Calculated properties

When a Vac_As⁰ center in Al2In2P3As (space group No. 1) (+0.5% biaxial epitaxial strain on (001) (ordered-phase indexing), 32-atom simulation cell) is calculated with HSE06@PBE, the computed widest DOS gap near the Fermi level E_F is 1.256 eV, the total spin moment m_s of the cell is 1 μ_B and the largest atomic spin magnetic moment is 0.096 μ_B.
When a Si_Ge center in beta-trigermanium tetranitride (on 1 of 12 sublattice sites) is calculated with HSE06@PBE (remark: doubtful), the computed widest DOS gap near the Fermi level E_F is 3.844 eV.
When ZnGaAlO4 (space group No. 160) is calculated with PBE, the computed widest DOS gap near the Fermi level E_F is 1.778 eV and the computed energy separation between the highest filled and lowest empty states is 1.778 eV.
When Ga substituting for Cd in Cd2ZnCl6 (space group P-3m1) (12.5% Ga) is calculated with PBE+D3(BJ) (remark: doubtful: the moment doesn't fit the electron count, so bands are partly filled on this k-mesh), the computed widest DOS gap near the Fermi level E_F is 2.114 eV and the computed energy separation between the highest filled and lowest empty states is 0.000 eV.
When Mg2ZnO3 (space group I4/mmm) (under +0.75% of biaxial strain in the (001) plane) is calculated with HSE06, the computed widest DOS gap near the Fermi level E_F is 4.248 eV and the computed energy separation between the highest filled and lowest empty states is 4.248 eV.
We ran LDA on Ge substituting for As in Al2PAs (space group P-4m2) (1 in 8) and found that its computed widest DOS gap near the Fermi level E_F is 0.830 eV and its computed energy separation between the highest filled and lowest empty states is 0.000 eV.
As measured, unstrained BN (phase not stated) has a band gap of 6.0 eV (indirect). We ran HSE06@PBE on boron nitride (space group No. 36) (biaxially strained by -3% in the (10-10) plane) and found that its computed widest DOS gap near the Fermi level E_F is 6.415 eV and its computed energy separation between the highest filled and lowest empty states is 6.415 eV.
We ran HSE03 on a Vac_S⁰ center (next to 3 Tl) in GaTlSSe (space group No. 156) (32 atoms per supercell) and found that its computed widest DOS gap near the Fermi level E_F is 0.732 eV and its computed energy separation between the highest filled and lowest empty states is 0.732 eV.
Measurements on undoped HfSiO4 (amorphous) find a band gap of 6.0 eV. We ran PBE0@PBE on a Si_Hf⁰ center in hafnium(IV) silicate (space group No. 119) (+1% biaxial epitaxial strain on (001) (ordered-phase indexing), 24-atom simulation cell) and found that its computed widest DOS gap near the Fermi level E_F is 6.990 eV and its computed energy separation between the highest filled and lowest empty states is 6.990 eV.
When Zn4TeSe3 (space group No. 215) is calculated with PBEsol, the computed widest DOS gap near the Fermi level E_F is 0.836 eV and the computed energy separation between the highest filled and lowest empty states is 0.836 eV.
We ran PBE0@PBE on a neutral O vacancy (site 4 of 6) in Hf3ZrO8 (space group Pmm2) (24-atom cell) and found that its computed widest DOS gap near the Fermi level E_F is 3.342 eV and its computed energy separation between the highest filled and lowest empty states is 2.627 eV.
We ran TPSS on a neutral N vacancy (site 3 of 4) in Ge3Si3N8 (space group C2) (28-atom cell) and found that its computed widest DOS gap near the Fermi level E_F is 0.999 eV and its computed energy separation between the highest filled and lowest empty states is 0.472 eV.
We ran LDA on Al3P2As (space group Imm2) and found that its computed widest DOS gap near the Fermi level E_F is 1.360 eV and its computed energy separation between the highest filled and lowest empty states is 1.360 eV.
We ran SCAN on a La_Ba center in orthorhombic barium dihydride (on 1 of 8 sublattice sites) and found that its computed widest DOS gap near the Fermi level E_F is 3.091 eV and its computed energy separation between the highest filled and lowest empty states is 0.000 eV.
We ran WC on a Vac_Cl⁰ center (13-fold site) in CaBa3F4Cl4 (space group No. 107) (24 atoms per supercell) and found that its computed widest DOS gap near the Fermi level E_F is 4.099 eV and its computed energy separation between the highest filled and lowest empty states is 0.519 eV.
We ran HSEsol on Ga substituting for Si in LuScSi2O7 (space group C2) (1 in 8) and found that its computed widest DOS gap near the Fermi level E_F is 5.692 eV, its computed energy separation between the highest filled and lowest empty states is 0.437 eV, its total spin moment m_s of the cell is 1 μ_B and its largest atomic spin magnetic moment is 0.539 μ_B.
As measured, undoped BiB3O6 (C2) has a band gap of 4.55 eV (single crystal). We ran r²SCAN on a Vac_O⁰ center (site 3 of 3) in alpha-BIBO (30 atoms per supercell) and found that its computed widest DOS gap near the Fermi level E_F is 3.212 eV and its computed energy separation between the highest filled and lowest empty states is 3.212 eV.
We ran SCAN on a neutral Ti vacancy (site 2 of 2) in BaSr2Ti2SnO9 (space group P3m1) (30-atom cell) and found that its computed widest DOS gap near the Fermi level E_F is 1.885 eV and its computed energy separation between the highest filled and lowest empty states is 0.000 eV.
We ran LDA on a Zn_Ga center in Al5Ga2As7 (space group No. 1) (on 1 of 4 sublattice sites) and found that its computed widest DOS gap near the Fermi level E_F is 1.308 eV and its computed energy separation between the highest filled and lowest empty states is 0.000 eV.
We ran HSEsol on a neutral S vacancy (site 2 of 7) in W2Mo2S7Te (space group Cm) (24-atom cell) and found that its computed widest DOS gap near the Fermi level E_F is 0.434 eV and its computed energy separation between the highest filled and lowest empty states is 0.434 eV.
When a sheet of BiSbSeTe2 is calculated with HSE06, the computed widest DOS gap near the Fermi level E_F is 1.208 eV and the computed energy separation between the highest filled and lowest empty states is 1.208 eV.
When a Ti_Sn center in vacancy-ordered double perovskite dicesium tin hexaiodide (on 1 of 4 sublattice sites) is calculated with LDA, the computed widest DOS gap near the Fermi level E_F is 0.205 eV and the computed energy separation between the highest filled and lowest empty states is 0.205 eV.
We ran revPBE+D3(BJ) on a N_O center (site 1 of 5) in In2PO5 (space group No. 2) (on 1 of 20 sublattice sites) and found that its computed widest DOS gap near the Fermi level E_F is 1.015 eV and its computed energy separation between the highest filled and lowest empty states is 0.493 eV.
We ran r2SCANh on Mg2CdZnO4 (space group P4mm) and found that its computed widest DOS gap near the Fermi level E_F is 1.722 eV and its computed energy separation between the highest filled and lowest empty states is 1.722 eV.
When a Cu_i⁰ center in sinoite (disilicon dinitride oxide) (30 atoms per supercell) is calculated with PBE+D3, the computed widest DOS gap near the Fermi level E_F is 1.789 eV and the computed energy separation between the highest filled and lowest empty states is 0.057 eV.
As measured, Pb2CsBr5 (I4/mcm) has an optical gap of 3.54 eV (tetragonal layered, powder, solid-state electronic absorption). We ran HSE06 on tetragonal Pb2CsBr5 (space group No. 140) and found that its computed widest DOS gap near the Fermi level E_F is 4.045 eV and its computed energy separation between the highest filled and lowest empty states is 4.045 eV.
When Zn2Cd4S3Se3 (space group No. 156) is calculated with PBEsol, the computed widest DOS gap near the Fermi level E_F is 0.676 eV and the computed energy separation between the highest filled and lowest empty states is 0.676 eV.
When CdHgSSe (space group Pmm2) is calculated with HSE03 (remark: doubtful), the computed widest DOS gap near the Fermi level E_F is 0.590 eV.
In experiments on Al2O3 (corundum, R-3c), the band gap is 9.1 eV (300 K, normal-incidence specular reflectance). When aluminum(III) oxide (space group No. 148) is calculated with mBJ, the computed widest DOS gap near the Fermi level E_F is 7.901 eV and the computed energy separation between the highest filled and lowest empty states is 7.901 eV.
When a H_i⁰ center in AlGaMgO4 (space group No. 74) (28 atoms per supercell) is calculated with PBEsol, the computed widest DOS gap near the Fermi level E_F is 3.657 eV and the computed energy separation between the highest filled and lowest empty states is 0.000 eV.
We ran PBEsol+D3(BJ) on AlInBN3 (space group No. 8) and found that its computed widest DOS gap near the Fermi level E_F is 0.761 eV and its computed energy separation between the highest filled and lowest empty states is 0.761 eV.
We ran HSE06 on HfSnS4 (space group P-3m1) and found that its computed widest DOS gap near the Fermi level E_F is 1.719 eV and its computed energy separation between the highest filled and lowest empty states is 1.719 eV.